DFT results

At the DFT (LDA) level, the (0001) beta-Ge3N4 surface (film 6.2 angstroms in thickness) shows an EA of 5.12 eV. At the DFT-PBEsol level, the (0 0 1) KSbSe2 surface in P2/c (film 18.8 angstroms in thickness) shows an EA of 3.99 eV. According to DFT-PBE, the (1 0 0) Sr2PdO3 surface in Immm (film 3.6 angstroms in thickness) has an EA of 1.26 eV. According to DFT-PBE, the (11-20) MgCdZnTe3 surface in P3m1 (film 4.5 angstroms in thickness) has an EA of 3.30 eV. At the HSE06@PBE level, an ultrathin sheet of WMoS2Se2 in Cm (2L) (remark: doubtful) shows an EA of 3.70 eV. In the lab, InSe (layered, R3m) shows an electron affinity of 4.45 eV (few layers). At the PBEsol+D3(BJ) level, an ultrathin sheet of InSe in R3m (3L) shows an EA of 4.63 eV. At the DFT (LDA) level, the (100) surface of SnPbSeTe in P4/nmm (8.8 Å film) shows an EA of 4.07 eV. At the DFT (LDA) level, an ultrathin sheet of Bi2Sb4Te9 in C2/m (2L) shows an EA of 4.61 eV.